Computed values

We ran r²SCAN+rVV10 on Ti4CN (P21/c) and found that its ΔH_f is -1.14 eV atom⁻¹.

When K3BaNb4O12 (Im-3m) is calculated with r²SCAN+rVV10, the ΔH_f is -2.94 eV atom⁻¹.

We ran DFT (r2SCAN) on C15 NbCo2 and found that its ΔH_f is -0.07 eV atom⁻¹. As measured, NbCo2 (Fd-3m) has a formation enthalpy of -13.7 kcal/mol (298 K).

We ran r²SCAN+rVV10 on NaCd2 (P6/mmm) and found that its ΔH_f is -0.09 eV atom⁻¹. Experiment gives NaCd2 (γ) a formation enthalpy of -35 kJ/mol.

When CsPrCdTe3 (Cmcm) is calculated with r²SCAN+rVV10, the ΔH_f is -1.32 eV atom⁻¹.

We ran hybrid DFT (HSE06) on orthorhombic perovskite GdGaO3 and found that its ΔH_f is -2.77 eV atom⁻¹.

When LaMg4Ni (Pmma) is calculated with DFT (r2SCAN), the ΔH_f is -0.14 eV atom⁻¹.

When BiInTe2 (R-3m) is calculated with DFT (r2SCAN), the ΔH_f is -0.29 eV atom⁻¹.

When AgAlTe2 (I-42d) is calculated with HSEsol, the ΔH_f is -0.47 eV atom⁻¹.

We ran DFT (r2SCAN) on LiInSe2 (Pna21) and found that its ΔH_f is -1.05 eV atom⁻¹.

When SiSe (Pmna) is calculated with DFT (r2SCAN), the ΔH_f is -0.33 eV atom⁻¹.

When InZr2Se4 (P2/m) is calculated with DFT (r2SCAN), the ΔH_f is -1.32 eV atom⁻¹.

When Ca5Al2As6 (Pbam) is calculated with r²SCAN+rVV10, the ΔH_f is -1.20 eV atom⁻¹.

We ran r²SCANh on SmSbO4 (P21/c) and found that its ΔH_f is -2.61 eV atom⁻¹.

When Zn2CoTa2O8 (C2/c) is calculated with DFT (r2SCAN), the ΔH_f is -2.35 eV atom⁻¹.

When Ba2CuAg (R3m) is calculated with r²SCAN+rVV10, the ΔH_f is -0.10 eV atom⁻¹.

When Sr3Ru2O9 (P-1) is calculated with DFT (r2SCAN), the ΔH_f is -2.01 eV atom⁻¹.

When Cs3ErS3 (C2/m) is calculated with r²SCAN+rVV10, the ΔH_f is -1.74 eV atom⁻¹.

We ran r²SCAN+rVV10 on MoTe2 (P21/m) and found that its ΔH_f is -0.29 eV atom⁻¹. In the lab, it shows a formation enthalpy of -84 kJ/mol (powder, 298.15 K, quoted from O'Hare and Hope).

We ran DFT (r2SCAN) on Ti3Ga3C (Fd-3m) and found that its ΔH_f is -0.58 eV atom⁻¹.

We ran DFT (r2SCAN) on Sc2Ni3Be (R-3m) and found that its ΔH_f is -0.46 eV atom⁻¹.

When tetragonal WSi2 (I4/mmm) is calculated with revTPSS, the ΔH_f is -0.50 eV atom⁻¹. When WSi2 (I4/mmm) is measured, the formation enthalpy is -92 kJ/mol (MoSi2-type, C11b, 298 K).

We ran DFT (r2SCAN) on ScSbO3 (R3m) and found that its ΔH_f is -2.56 eV atom⁻¹.

When CaLaFeTaO6 (Pc) is calculated with DFT (r2SCAN), the ΔH_f is -3.04 eV atom⁻¹.

We ran r²SCAN+rVV10 on Pr2O2S (P-3m1) and found that its ΔH_f is -3.40 eV atom⁻¹. In the lab, it shows a formation enthalpy of -1743 kJ/mol (powder, average of compiled experimental values).

When NaGaGe2O6 clinopyroxene is calculated with r²SCANh, the ΔH_f is -1.97 eV atom⁻¹.

When Mn2FeGa3 (Cmce) is calculated with DFT (r2SCAN), the ΔH_f is -0.19 eV atom⁻¹.

We ran DFT (r2SCAN) on Sr2YTaO6 (P21/c) and found that its ΔH_f is -3.48 eV atom⁻¹.

When Ag4Bi2O5 (Pnna) is calculated with hybrid DFT (HSE06), the ΔH_f is -0.53 eV atom⁻¹.

We ran DFT (r2SCAN) on GaAlSb2 (R3m) and found that its ΔH_f is -0.25 eV atom⁻¹.

When ThSi2-type BaGe2 is calculated with DFT (r2SCAN), the ΔH_f is -0.58 eV atom⁻¹.

We ran DFT (r2SCAN) on Y4InSe3 (R-3m) and found that its ΔH_f is -1.65 eV atom⁻¹.